Calculated properties

| Compound | Symmetry | Case | Theory | Remark | Result | expt. |
|---|---|---|---|---|---|---|
| intermetallic NiIn₂ | Fm-3m | - | HISS | - | density of states within about 0.2 eV of the Fermi level 0.323 states/eV per atom; mean Fermi velocity 13.40 10⁵ m/s; shear modulus (Hill average) 40.79 GPa; Young's modulus (Hill average) 107.2 GPa; elastic constant C11 160.2 GPa; elastic constant C12 64.40 GPa | - |
| Pb2SnSe3 | P21/m | - | DFT (PBEsol) | - | density 7.694 g/cm³; mean distance to the nearest neighbour 3.003 Å; lattice constant a 7.416 Å; lattice constant b 4.277 Å; lattice constant c 10.48 Å; β of the conventional cell 90.06 ° | - |
| hafnium platinum selenide (Hf₃PtSe₈) | P-3m1 | -0.8% (0001) biaxial strain | r²SCAN+D3(BJ) | - | strain normal to the (0001) plane 0.501 % | - |
| titanium indium nitride (Ti₂InN) | P6₃/mmc | - | r2SCAN meta-GGA | - | volume 14 Å³ per atom | - |
| CaCdAsH | P6₃mc | uniaxial strain ε = +0.5% along [11-20] | GAM | - | lowest optical phonon at the zone centre (negative if imaginary) 52.83 cm⁻¹ | - |
| Ba₂HgO₂Br₂ | C2/m | uniaxial strain ε = +1.2% along [001] | DFT-LDA | - | calculated band gap 3.3 eV | - |
| Sr2Au3Sn | R-3m | - | DFT (PBEsol) | - | resistivity times mean free path, ρλ (in the basal plane) 17.36 10⁻¹⁶ Ω m²; resistivity times mean free path, ρλ (along c) 11.05 10⁻¹⁶ Ω m²; Poisson's ratio (Hill average) 0.326; longitudinal speed of sound in a polycrystal 3.217 km/s; transverse speed of sound in a polycrystal 1.635 km/s; elastic Debye temperature 190.8 K | - |
| 8H-ZnS | - | under biaxial strain of +1.6% in the (11-20) plane, other dimensions fixed | r2SCAN meta-GGA | without LO-TO splitting | highest zone-center phonon 329 cm⁻¹ | unstrained ZnS (F-43m): highest zone-centre phonon = 278 cm⁻¹ (at 16 K, by Raman scattering) |